Computed values

| Compound | Space group | Case | Functional | Remark | Result | experiment |
|---|---|---|---|---|---|---|
| Zn6Te5Se | P31m | - | Stillinger-Weber (force field) | - | V/N 27.3 Å3/atom | - |
| WIrO4 | Cmmm | - | PW91 | without LO-TO splitting | ω_max(Γ) 724 cm-1 | - |
| Ga4B2N3P3 | P3m1 | at 1.5 gigapascals | PBEsol | - | density of states within about 0.4 eV of the Fermi energy 0.153 states/eV per atom | - |
| Al2B3N5 | C2 | +3% biaxial strain parallel to (001) | PET-OMAD-S (machine-learned potential) | - | V/N 7.9 Å3/atom | - |
| PtSSe | P3m1 | P3m1 atomic arrangement with 12% mixed pairs | rev-vdW-DF2 | doubtful: it includes the strain energy of another functional's geometry | E − E(P3m1 order, 25% unlike pairs) 4.529 meV/atom | - |
| CaAl2HfO6 | Imm2 | +1.2% uniaxial strain parallel to [100] | PBEsol | - | unit-cell parameter a 5.272 Å; unit-cell parameter b 7.376 Å; c 5.118 Å; calculated density 6.149 g cm⁻³; mean nearest-neighbour distance 1.935 Å; smallest first-neighbour distance of hafnium 2.045 Å | - |
| CrFeCo6Si8 | R3 | - | SevenNet-l3i5 (machine-learned potential) | - | V/N 11.1 Å3/atom | - |
| Ti3ZrNb2N6 | P3m1 | - | PBE | - | V/N 10.4 Å3/atom | - |
| Ag3NiAl4 | R3 | - | PBE | - | V/N 15.7 Å3/atom | - |
| In2AlP2Sb | I-4m2 | - | r²SCAN | - | V/N 26.5 Å3/atom | - |
| rock-salt tin monophosphide | - | -3% uniaxial strain parallel to [001] | MACE-MPA-0 (machine-learned potential) | - | frequency of the lowest Γ-point optical mode (negative values denote imaginary frequencies) 96.47 cm-1 | - |
| L10 CoPt | - | ferromagnetic | rSCAN | - | density of states within about 0.4 eV of the Fermi energy 0.855 states/eV per atom; spin polarization ratio near the Fermi energy -63.57 %; maximum atom-resolved spin moment 2.114 μB | CoPt (P4/mmm): ordered moment 1.7 μB (for Co, on a powder) |